{"formula": "VCoSi (vanadium cobalt silicide)", "sg": "F-43m", "xc": "PET-OMat-S+D3(BJ) (machine-learned potential)", "atomic volume [Å3/atom]": 12.9, "experiment": "VCoSi (Pnma): volume 12.23 Å³/atom (293 K, diffraction)"}
{"formula": "Al3PAs2", "sg": "P3m1", "xc": "LDA", "harmonic mean of the directional hole effective masses [m_e]": 0.250}
{"formula": "TiRuP (titanium ruthenium phosphide)", "sg": "P-62m", "case": "at 2 GPa", "xc": "PET-MAD-S 1.6 (machine-learned potential)", "atomic volume [Å3/atom]": 13.6}
{"formula": "intermetallic MnIrNiIn", "sg": "F-43m", "xc": "revPBE", "magnetic moment per atom [μB per atom]": 1.12}
{"formula": "WTiO4 (tungsten titanium oxide)", "sg": "Cmmm", "xc": "PBE", "remark": "doubtful: it includes the strain energy of another functional's geometry", "formation energy [eV/atom]": -2.39}
{"formula": "TaNbN2", "sg": "P321", "case": "+1.5% uniaxial strain along [1-100]", "xc": "PBEsol", "calculated energy band gap [eV]": 0.00}
{"formula": "MoN (molybdenum nitride)", "sg": "P6_3/mmc", "xc": "rSCAN", "electronic density of states near the Fermi level (within about 0.2 eV) [states/eV per atom]": 0.368}
{"formula": "AgCuAs2Te2", "sg": "Pmn2_1", "xc": "PET-OMat-S (machine-learned potential)", "remark": "without LO-TO splitting", "highest optical phonon frequency at Γ [cm⁻¹]": 218}
{"formula": "ordered ZnSe0.5Te0.5", "sg": "P3m1", "xc": "PBEsol+U", "elastic modulus C13 [GPa]": 31.79, "elastic modulus C33 [GPa]": 111.5, "elastic modulus C44 [GPa]": 21.13, "Poisson's ratio (Voigt–Reuss–Hill average)": 0.301, "polycrystalline longitudinal elastic wave velocity vl [km s⁻¹]": 3.970, "S-wave velocity of the polycrystalline material [km s⁻¹]": 2.117}
{"formula": "K2PdC2 (potassium palladium carbide)", "sg": "P-3m1", "case": "+2.4% uniaxial strain along [0001]", "xc": "PBE", "atomic volume [Å3/atom]": 24.8}
{"formula": "YInN2", "sg": "P-3m1", "case": "on the lattice of YScN2", "xc": "HSE06", "calculated minimum direct band gap [eV]": 1.913}
{"formula": "L10 CoPt", "sg": "P4/mmm", "case": "at 3 GPa", "xc": "PBEsol", "atomic volume [Å3/atom]": 12.8, "experiment": "CoPt (P4/mmm) at ambient pressure: volume 13.34 Å³/atom (diffraction)"}
{"formula": "PtPd2NiSi4", "sg": "Pm", "case": "+1.6% biaxial strain in the (100) plane", "xc": "PBE", "atomic volume [Å3/atom]": 14.7}
{"formula": "ordered CsTa0.5Nb0.5O3", "sg": "Pmm2", "xc": "PBEsol", "remark": "doubtful", "me* [m_e]": 0.50}
{"formula": "SiSeI2", "sg": "C2/m", "xc": "PBE", "calculated energy band gap [eV]": 0.00}
{"formula": "intermetallic Co3Ni", "sg": "P2/m", "case": "+1.5% uniaxial strain along [001], other dimensions held", "xc": "EAM (force field)", "strain energy Es [meV per atom]": 2.766, "axial stress under uniaxial loading (tensile positive) [GPa]": 4.953}
{"formula": "ordered Mg0.8Zn0.2Se", "sg": "C2/m", "xc": "PBE", "min. optical phonon freq. at Γ (imag. as negative) [cm⁻¹]": 66.68}
{"formula": "Ce3ZrO8 (cerium zirconium oxide)", "sg": "C2/m", "case": "+1.5% biaxial strain in the (100) plane", "xc": "PBEsol", "strain energy Es [meV per atom]": 4.369, "average in-plane normal stress (+ tensile, − compressive) [GPa]": 3.645}
{"formula": "CdMg2Se3", "sg": "P-3m1", "xc": "RPBE", "atomic volume [Å3/atom]": 22.8}
{"formula": "intermetallic TaW2", "sg": "Fmmm", "xc": "PBE", "electronic density of states near the Fermi level (within about 0.2 eV) [states/eV per atom]": 0.446, "average Fermi velocity [10⁵ m/s]": 7.710}
{"formula": "InBSb2", "sg": "P3m1", "xc": "PBEsol", "formation energy [eV/atom]": 0.45}
{"formula": "CuSb2Au", "sg": "Cmmm", "case": "on the lattice of AgSb2Au", "xc": "LDA", "mean NN distance [Å]": 2.835, "mean bond length between the Cu site and its 10 nearest neighbours [Å]": 3.003}
{"formula": "hcp Ag", "xc": "PET-MAD-S 1.6 (machine-learned potential)", "remark": "without LO-TO splitting", "highest optical phonon frequency at Γ [cm⁻¹]": 160}
{"formula": "WSiC2", "sg": "P3m1", "case": "+1.5% biaxial strain in the (0001) plane, other dimensions held", "xc": "PBEsol", "mean NN distance [Å]": 1.948, "minimum first-shell distance around W [Å]": 1.975, "largest W–ligand distance in the first coordination shell [Å]": 2.122}
{"formula": "AgCrO2 (silver chromium oxide)", "sg": "C2/m", "xc": "PBEsol", "calculated energy band gap [eV]": 0.70, "experiment": "AgCrO2 (R-3m): band gap 1.68 eV"}
{"formula": "face-centered cubic Ir", "xc": "AM05", "electronic density of states near the Fermi level (within about 0.2 eV) [states/eV per atom]": 0.882, "average Fermi velocity [10⁵ m/s]": 8.107, "G_VRH [GPa]": 251.1, "Young's modulus (Voigt–Reuss–Hill average) [GPa]": 621.3, "elastic modulus C11 [GPa]": 660.3, "elastic modulus C12 [GPa]": 261.4, "experiment": "shear modulus 210 GPa (fcc), Young's modulus 530 GPa, C11 580 GPa (single crystal, 300 K), C12 242 GPa (fcc, 298 K)"}
{"formula": "InGa4P2Sb3", "sg": "R3m", "xc": "PET-OMat-S (machine-learned potential)", "incompressibility [GPa]": 51}
{"formula": "WCoNi2", "sg": "F-43m", "xc": "EAM (force field)", "incompressibility [GPa]": 189}
{"formula": "KSbP2O8", "sg": "R-3", "xc": "PBE", "cell parameter a [Å]": 4.855, "c-axis lattice parameter [Å]": 26.17, "theoretical density [g cm⁻³]": 3.272, "mean NN distance [Å]": 1.703, "experiment": "a = 4.762, c = 25.409 Å"}
{"formula": "Li2NiV2O7 (lithium nickel vanadium oxide)", "sg": "P2_1", "xc": "r2SCAN", "highest spin magnetic moment among all atomic sites [μB]": 1.670}
{"formula": "NbO2 (niobium oxide)", "sg": "I4_1/amd", "case": "-1.5% biaxial strain in the (001) plane", "xc": "SevenNet-l3i5 (machine-learned potential)", "strain energy Es [meV per atom]": 9.841, "average in-plane normal stress (+ tensile, − compressive) [GPa]": -8.847}
{"formula": "LaH3 (lanthanum hydride)", "sg": "Fm-3m", "xc": "PBE", "remark": "doubtful", "electronic density of states near the Fermi level (within about 0.2 eV) [states/eV per atom]": 0.023}